Computed values

| Formula | Space group | System | Method | Result | experimental value |
|---|---|---|---|---|---|
| monoclinic CoMo2S4 | C2/m, No. 12 | - | GGA-PBE | lattice constant a 12.39 Å; lattice constant b 3.201 Å; lattice constant c 5.920 Å; density 5.904 g/cm³; mean distance to the nearest neighbour 2.332 Å; β of the conventional cell 114.8 ° | a = 13.091, b = 3.277, c = 5.897 Å (diffraction, on the paper's own axes) |
| monoclinic SnZrTe4 | P2/m, No. 10 | +3% strain applied along the [001] axis | PBE+D3(BJ) | lattice constant a 6.259 Å; lattice constant b 3.897 Å; lattice constant c 7.571 Å; density 6.478 g/cm³; mean distance to the nearest neighbour 2.911 Å; shortest distance from Te to its first shell of neighbours 2.888 Å | - |
| rhombohedral ZrSrN2 | R-3m, No. 166 | biaxially strained by -1.6% in the (0001) plane | DFT-LDA | lattice constant a 3.263 Å; lattice constant c 17.62 Å; density 6.342 g/cm³; mean distance to the nearest neighbour 2.311 Å; shortest distance from N to its first shell of neighbours 2.223 Å; longest distance from N to its first shell of neighbours 2.223 Å | unstrained ZrSrN2 (R-3m): a = 3.373, c = 17.676 Å (powder X-ray diffraction) |
| defect chalcopyrite Ga2CdTe4 | I-4, No. 82 | biaxially strained by +3.6% in the (001) plane | GGA-PBEsol | lattice constant a 6.312 Å; lattice constant c 11.32 Å; density 5.614 g/cm³; mean distance to the nearest neighbour 2.670 Å; shortest distance from Ga to its first shell of neighbours 2.642 Å; longest distance from Ga to its first shell of neighbours 2.646 Å | unstrained Ga2CdTe4 (defect chalcopyrite, I-4): density 5.77 g/cm³; unstrained Ga2CdTe4 (thiogallate, I-4): a = 6.093, c = 11.81 Å |
| orthorhombic Ir2RuW | Pmm2, No. 25 | +1% strain applied along the [001] axis | GGA-PBEsol | lattice constant a 2.729 Å; lattice constant b 4.339 Å; lattice constant c 4.811 Å; density 19.51 g/cm³; mean distance to the nearest neighbour 2.683 Å; shortest distance from Ir to its first shell of neighbours 2.670 Å | - |
| tetragonal Li3AgH8N4 | I-4, No. 82 | biaxially strained by -1.5% in the (001) plane | GGA-PBEsol | lattice constant a 4.802 Å; lattice constant c 11.20 Å; density 2.479 g/cm³; mean distance to the nearest neighbour 1.306 Å; shortest distance from Ag to its first shell of neighbours 2.386 Å; longest distance from Ag to its first shell of neighbours 2.724 Å | - |
| tetragonal ordered In0.75Ga0.25Se | I-42m, No. 121 | - | DFT-LDA | lattice constant a 7.804 Å; lattice constant c 6.442 Å; density 6.179 g/cm³; mean distance to the nearest neighbour 2.644 Å; shortest distance from In to its first shell of neighbours 2.588 Å; longest distance from In to its first shell of neighbours 3.368 Å | - |
| trigonal GdYO3 | P3m1, No. 156 | +1% strain applied along the [1-100] axis | GGA-PBEsol | lattice constant a 3.693 Å; lattice constant c 5.801 Å; density 7.192 g/cm³; mean distance to the nearest neighbour 2.276 Å; shortest distance from Gd to its first shell of neighbours 2.220 Å; longest distance from Gd to its first shell of neighbours 2.599 Å | - |